1. MoSSe, nanosheet: PBE0@PBE theoretical lowest direct bandgap 2.941 eV
2. rhombohedral Y3ScO6 (space group #146), +1% biaxial strain in the (10-10) plane, other dimensions held: DFT (PBEsol) theoretical bandgap 4.51 eV
3. Mg3Zn5O8 (space group P3m1), P3m1 order with 38% unlike pairs: HSE03 (remark: doubtful: it includes the strain energy of another functional's geometry) energy relative to the P3m1 ordering with 25% unlike pairs -1.873 meV per atom
4. tetragonal Cu3Mg2CdSb4 (space group #111): TPSS theoretical bandgap 0.00 eV
5. ZrSnS4, nanosheet, +2% uniaxial strain in its plane, at right angles to a shortest lattice vector, other dimensions held: DFT (PBE) (remark: doubtful: the gap is so narrow that the bands may be inverted) electron band mass 0.41 m_0
6. α-GaPO4 (space group #152), -2.4% biaxial strain in the (0001) plane: DFT-LDA (remark: doubtful) harmonic average of the effective mass of holes over crystal directions 5.334 m_0
7. cubic MgTi2O4, at 5 GPa: SevenNet-l3i5 (machine-learned potential) atomic volume 10.8 Å³/atom
8. Ti3ReS7Te (space group P3m1): r2SCAN+rVV10 net magnetic moment μ 0.07 μB per atom
9. rhombohedral Li2FeMn3O8 (space group #160): DFT (PBEsol) maximum spin magnetic moment on a single atom 3.524 Bohr magnetons
10. orthorhombic La2PdAuSi4 (space group #38): MACE-MPA-0 (machine-learned potential) atomic volume 20.5 Å³/atom
11. tetragonal CsKMgSe2 (space group #115): PET-OMAD-S (machine-learned potential) min. optical phonon freq. at Γ (imag. as negative) 56.96 cm^-1
12. CuBiSe2 (space group R-3m): PET-OMat-S (machine-learned potential) formation energy from the elements -0.17 eV atom⁻¹ [experiment: CuBiSe2 (phase not stated): formation enthalpy = -105.9 kJ/mol (298 K, EMF)]
13. hexagonal CrSe (space group #186): PET-OMat-S (machine-learned potential) energy per atom referenced to the NiAs-type structure 112.3 meV per atom
14. Ge: DFT (PBE) DOS near E_F (about ±0.2 eV) 0.026 states/eV per atom, isotropic shear modulus μ (Hill approximation) 44.86 GPa, aggregate Young's modulus Y (VRH) 107.5 GPa, c11 103.9 GPa, c12 37.06 GPa, c44 54.65 GPa [experiment: shear modulus = 54.6 GPa, Young's modulus = 128 GPa, C11 = 129 GPa (cubic, single crystal, 298 K), C12 = 48.3 GPa (single crystal, 298 K, adiabatic), C44 = 66.66 GPa (single crystal, 298 K)]
15. trigonal Zn2SSe (space group #156), -3.6% biaxial strain in the (0001) plane: r2SCAN meta-GGA theoretical bandgap 1.86 eV
16. orthorhombic TaNbN2 (space group #38), +1% uniaxial strain along [100]: r2SCAN meta-GGA DOS near E_F (about ±0.4 eV) 0.155 states/eV per atom, E_strain 1.796 meV per atom, uniaxial stress (tension positive) 6.145 GPa
17. tetragonal Ca6N2PAs (space group #123): PET-OMat-S (machine-learned potential) formation energy from the elements -1.08 eV atom⁻¹
18. trigonal Pt2Pd3Ge2V3 (space group #156): r2SCAN meta-GGA DOS near E_F (about ±0.2 eV) 0.811 states/eV per atom, spin polarisation of the electronic states near the Fermi level 37.75 %, maximum spin magnetic moment on a single atom 2.350 Bohr magnetons
19. tetragonal K2PdCl4 (space group #123), +1.5% biaxial strain in the (001) plane: DFT (PBEsol) (remark: without LO-TO splitting) maximum zone-center phonon frequency (no LO-TO splitting) 333 cm^-1 [experiment: unstrained K2PdCl4 (P4/mmm): highest zone-centre phonon = 332 cm⁻¹ (powder, far-infrared spectrum)]
20. As2SeTe2 (space group R-3m): PBE+D3 (remark: doubtful: it includes the strain energy of another functional's geometry) E − E(C2/m) -92.44 meV per atom
21. trigonal BaAlSiH (space group #156), +1% biaxial strain in the (0001) plane: DFT (PBE) (remark: doubtful) mean electronic dielectric constant ε_∞ 14.51, long-wavelength index of refraction (isotropic average) 3.809
22. cubic Sc3BPb (space group #221), +3% shear strain between [110] and [001]: rSCAN DOS near E_F (about ±0.2 eV) 0.224 states/eV per atom, E_strain 3.658 meV per atom, stress in shear 1.905 GPa
23. monoclinic ZrGe2SiO8 (space group #5): r2SCAN meta-GGA theoretical bandgap 5.10 eV
24. hexagonal SrLiSn (space group #194): TPSS DOS near E_F (about ±0.4 eV) 0.238 states/eV per atom